DFT results

At the r2SCAN level, IrBi2 (C2/m, monoclinic) (remark: without LO-TO splitting) shows a highest Γ-point phonon frequency of 170 1/cm. In the lab, AgInSe2 (I-42d) shows a highest zone-centre phonon of 219 cm⁻¹ (single crystal, polarised far-infrared reflectivity at room temperature). According to SevenNet-0 (machine-learned potential), AISe (P4_2/m, tetragonal) (remark: without LO-TO splitting) has a highest Γ-point phonon frequency of 230 1/cm. According to WC, MgHgPb2As4 (I-4) (remark: without LO-TO splitting) has a highest Γ-point phonon frequency of 293 1/cm. According to PBEsol, ScCoC2 (Amm2) (remark: without LO-TO splitting) has a highest Γ-point phonon frequency of 1362 1/cm.